Computed values

Crystal  Space group  Case  observed  Method  Remark  Mean atomic volume [Å³ per atom]
CdInGaSe2Te2  C2  at 4 GPa  -  HSEsol  -  27.4
KGaC2O6  R-3  -  -  GGA-PBEsol  -  11.9
SnPbGe2CSi3  Pm  -  -  SOGGA  -  21.3
CuMg2AlS4  I-4  -  -  B3PW91  -  20.7
VInO3  R-3  -  -  GGA-PBEsol  -  11.3
HgSe  Pnma  -2.25% biaxial strain in the (100) plane  unstrained HgSe (F-43m): volume 27.98 Å³/atom (diffraction)  LDA  -  24.5
Ba2AlAu  Amm2  -  -  r²SCAN+SOC  -  35.3
AuPd  I4_1/amd  -  -  PET-MAD-S 1.6 (machine-learned potential)  -  16.3
In4Bi3N  P-43m  -  -  LDA  -  29.7
NbCo3Al2  P4/mmm  at 5 GPa  -  LDA  -  11.5
PbGe3Si6  Imm2  -  -  PET-OMAD-S (machine-learned potential)  -  22.4
YScCu2O4  P-3m1  -  -  GGA-PBEsol  -  13.8
TaIrRhNi  Pmmm  -  -  r²SCAN  -  13.9
Nb4Pt  Fmmm  -  -  BEEF-vdW  -  17.6
Zn2ScAl3O8  R-3m  -  -  LDA  -  9.7
Cs3H2F  Immm  -  -  GGA-PBEsol  -  28.8
Li3Te2  P-3m1  -  -  LDA  -  22.0
TaIr2Au  Immm  -  -  r²SCAN  -  15.6
Ba2TiTaO6  Fm-3m  -  -  mBEEF  -  13.3
Cd3Mn3S2Se4  P-3m1  -  -  HSE  not the ground state  20.9
CrNi2Ag  P4/mmm  -  -  HSE  -  12.3
SrGaB2S6  R-3  -  -  LDA  -  20.7
GaAl2B2N5  Imm2  -  -  PET-OMAD-S (machine-learned potential)  -  8.6
Cu4Sn  I4/m  -1.6% biaxial strain in the (001) plane  -  optB88-vdW  -  13.9
CdRhF6  R-3  -  -  GGA-PBEsol  -  13.8
CaBe2PAs  I4mm  -  -  GGA-PBEsol  -  16.1
FrTl2TaO4  I-42m  -  -  LDA  -  21.2
MgTiAuLi  F-43m  -  -  GGA-PBEsol  -  15.9
MgZn3O4  P3m1  +1.5% uniaxial strain along [0001]  -  rigid-ion Morse (force field)  -  11.8
Pt2PdAl  P4/mbm  -  -  AM05  -  14.5
CoSi (cobalt monosilicide)  Pnma  -2.4% biaxial strain in the (001) plane  -  HSE  -  10.8
CdSnPAs  I2_12_12_1  +2% biaxial strain in the (100) plane  -  HISS  -  26.8